Compound; Space group; System; Functional; Result; observed
Pd2Si2TiZr; #160; -; HSE; "C33 271.0 GPa; C44 55.14 GPa; isotropic Poisson ratio (VRH) 0.322; isotropic aggregate V_P 6.123 km/s; transverse sound velocity v_t of the polycrystalline aggregate 3.141 km/s; elastic-constant Debye temperature T_D 403.6 K"; -
BeFeSi; I4mm; -; GGA-PBEsol; "C33 460.1 GPa; C44 227.1 GPa; isotropic Poisson ratio (VRH) 0.174; isotropic aggregate V_P 9.135 km/s; transverse sound velocity v_t of the polycrystalline aggregate 5.741 km/s; elastic-constant Debye temperature T_D 886.9 K"; -
Ag6As2Sr; #123; -; GGA-PBEsol; "C33 123.6 GPa; C44 27.56 GPa; isotropic Poisson ratio (VRH) 0.351; isotropic aggregate V_P 3.707 km/s; transverse sound velocity v_t of the polycrystalline aggregate 1.777 km/s; elastic-constant Debye temperature T_D 221.8 K"; -
BaH3Ra2Sc3Si3; #146; -; r²SCAN; "C33 35.42 GPa; C44 25.21 GPa; isotropic Poisson ratio (VRH) 0.288; isotropic aggregate V_P 3.784 km/s; transverse sound velocity v_t of the polycrystalline aggregate 2.066 km/s; elastic-constant Debye temperature T_D 233.4 K"; -
C3Ga5N; #186; on the lattice of Al5C3N; GGA-PBEsol; "C33 410.7 GPa; C44 96.67 GPa; isotropic Poisson ratio (VRH) 0.271; isotropic aggregate V_P 7.411 km/s; transverse sound velocity v_t of the polycrystalline aggregate 4.155 km/s; elastic-constant Debye temperature T_D 613.2 K"; -
Ni2AuCuSn4; P-3m1; -; r²SCAN; "C33 177.8 GPa; C44 62.10 GPa; isotropic Poisson ratio (VRH) 0.322; isotropic aggregate V_P 4.198 km/s; transverse sound velocity v_t of the polycrystalline aggregate 2.153 km/s; elastic-constant Debye temperature T_D 270.9 K"; -
BrRhS; #156; -; BEEF-vdW; "C33 20.00 GPa; C44 2.85 GPa; isotropic Poisson ratio (VRH) 0.286"; -
CuMg4PdPt2; #166; -; GGA-PBEsol; "C33 211.0 GPa; C44 25.86 GPa; isotropic Poisson ratio (VRH) 0.392; isotropic aggregate V_P 4.028 km/s; transverse sound velocity v_t of the polycrystalline aggregate 1.695 km/s; elastic-constant Debye temperature T_D 229.8 K"; -
F6LiPtRb; #149; -; GGA-PBEsol; "C33 42.98 GPa; C44 13.28 GPa; isotropic Poisson ratio (VRH) 0.311; isotropic aggregate V_P 3.046 km/s; transverse sound velocity v_t of the polycrystalline aggregate 1.596 km/s; elastic-constant Debye temperature T_D 208.5 K"; -
2H-InAgO2; P63/mmc; -; r²SCAN; "C33 320.6 GPa; C44 9.77 GPa; isotropic Poisson ratio (VRH) 0.385"; -
GeSi; #186; -; HSE; "C33 198.2 GPa; C44 54.35 GPa; isotropic Poisson ratio (VRH) 0.199; Vickers hardness (empirical model) 9.726 GPa; isotropic aggregate V_P 6.604 km/s; transverse sound velocity v_t of the polycrystalline aggregate 4.050 km/s"; -
kesterite Cu2S4SiZn; #82; -; GGA-PBEsol; "C33 121.6 GPa; C44 50.60 GPa; isotropic Poisson ratio (VRH) 0.318; isotropic aggregate V_P 5.842 km/s; transverse sound velocity v_t of the polycrystalline aggregate 3.021 km/s; elastic-constant Debye temperature T_D 387.1 K"; -
BrCN; #160; on the lattice of CIN; rVV10; "C33 38.58 GPa; C44 1.85 GPa; isotropic Poisson ratio (VRH) 0.166"; -
Ag2B; #194; -; r²SCAN; "C33 171.1 GPa; C44 53.29 GPa; isotropic Poisson ratio (VRH) 0.374; isotropic aggregate V_P 4.169 km/s; transverse sound velocity v_t of the polycrystalline aggregate 1.871 km/s; elastic-constant Debye temperature T_D 259.2 K"; -
Ba2NiSi2Zn3; #156; -; r²SCAN; "C33 72.75 GPa; C44 17.61 GPa; isotropic Poisson ratio (VRH) 0.309; isotropic aggregate V_P 4.027 km/s; transverse sound velocity v_t of the polycrystalline aggregate 2.118 km/s; elastic-constant Debye temperature T_D 249.1 K"; -
C2GaNb4; #166; -; GGA-PBEsol; "C33 323.8 GPa; C44 90.29 GPa; isotropic Poisson ratio (VRH) 0.285; isotropic aggregate V_P 6.584 km/s; transverse sound velocity v_t of the polycrystalline aggregate 3.611 km/s; elastic-constant Debye temperature T_D 496.4 K"; -
RhAg7; Fm-3m; -; HSE; "C33 126.4 GPa; C44 48.59 GPa; isotropic Poisson ratio (VRH) 0.362; isotropic aggregate V_P 3.748 km/s; transverse sound velocity v_t of the polycrystalline aggregate 1.744 km/s; elastic-constant Debye temperature T_D 227.2 K"; -
portlandite CaH2O2; -; -; rVV10; "C33 52.53 GPa; C44 13.45 GPa; isotropic Poisson ratio (VRH) 0.262"; C33 = 33.6 GPa (single crystal, Brillouin scattering), C44 = 11.4 GPa (single crystal, Brillouin scattering), Poisson's ratio = 0.225 (portlandite, polycrystal average from single-crystal elastic constants, Brillouin spectroscopy)
Ta4V3; #191; -; r²SCAN; "C33 335.7 GPa; C44 68.87 GPa; isotropic Poisson ratio (VRH) 0.366; isotropic aggregate V_P 4.691 km/s; transverse sound velocity v_t of the polycrystalline aggregate 2.155 km/s; elastic-constant Debye temperature T_D 286.0 K"; -
Mg2Cd3Te5; I-4m2; -; HSE; "C33 49.36 GPa; C44 19.59 GPa; isotropic Poisson ratio (VRH) 0.336; isotropic aggregate V_P 3.423 km/s; transverse sound velocity v_t of the polycrystalline aggregate 1.703 km/s; elastic-constant Debye temperature T_D 174.5 K"; -
KLiSbTl; #160; -; GGA-PBEsol; "C33 19.75 GPa; C44 7.38 GPa; isotropic Poisson ratio (VRH) 0.282; isotropic aggregate V_P 2.462 km/s; transverse sound velocity v_t of the polycrystalline aggregate 1.357 km/s; elastic-constant Debye temperature T_D 142.7 K"; -
AuHgSc; #189; -; r²SCAN; "C33 98.23 GPa; C44 35.12 GPa; isotropic Poisson ratio (VRH) 0.367; isotropic aggregate V_P 3.396 km/s; transverse sound velocity v_t of the polycrystalline aggregate 1.555 km/s; elastic-constant Debye temperature T_D 192.0 K"; -
Ag4AlSc5; #123; -; GGA-PBEsol; "C33 113.6 GPa; C44 56.90 GPa; isotropic Poisson ratio (VRH) 0.328; isotropic aggregate V_P 4.813 km/s; transverse sound velocity v_t of the polycrystalline aggregate 2.437 km/s; elastic-constant Debye temperature T_D 303.4 K"; -
CaIn2Te4; #97; -; GGA-PBEsol; "C33 73.79 GPa; C44 17.05 GPa; isotropic Poisson ratio (VRH) 0.306"; -